Simulation summary

Compound & Symmetry & Case & Theory & Average volume per atom [Å^3/atom] & expt. \\
\hline
Cd4HgTe5 & Imm2 & +1.5% uniaxial strain along [100] & r2SCAN & 35.5 & - \\
Ga$_3$N$_2$Sb & P3m1, No. 156 & - & PBEsol & 15.6 & - \\
InAl$_4$P$_3$As$_2$ & R3m, No. 160 & (0001) in-plane biaxial strain of +2.4% & PET-OMat-S (machine-learned potential) & 23.8 & - \\
InCoO$_3$ & P6$_3$/mmc, No. 194 & - & PBE & 11.5 & - \\
Ga$_4$As$_3$Bi & Pmm2, No. 25 & - & PBE & 26.1 & - \\
CoPt$_2$RuSi$_4$ & Pm, No. 6 & pressurized to 6 GPa & PBEsol & 13.3 & - \\
Zn & R$\bar{3}$m, No. 166 & - & PBE+D3 & 14.9 & Zn (P63/mmc): volume = 15.21 Å³/atom (diffraction) \\
Mg$_4$CuO$_5$ & I4/m, No. 87 & - & r2SCAN & 9.3 & - \\
Ca$_3$Ga & Fm$\bar{3}$m, No. 225 & pressurized to 4 GPa & MACE-MPA-0 (machine-learned potential) & 26.1 & - \\
Sn$_3$Si$_3$N$_8$ & R3, No. 146 & - & r2SCAN & 12.2 & - \\
Mg$_2$GeZnO$_4$ & P4mm, No. 99 & - & PBE & 12.0 & - \\
AlYO$_3$ & P3m1, No. 156 & pressurized to 10 GPa & SevenNet-0 (machine-learned potential) & 10.9 & AlYO3 (P63/mmc) at ambient pressure: volume = 12.34 Å³/atom (diffraction) \\
In$_2$GaN$_3$ & P3m1, No. 156 & - & revTPSS & 14.4 & - \\
BaTi$_2$SnO$_6$ & P4/mmm, No. 123 & - & PBEsol & 12.2 & - \\
YGaN2 & P3m1 & at 3 GPa & r2SCAN & 14.5 & - \\
LiSbSe2 & Cm & - & PBEsol & 23.1 & - \\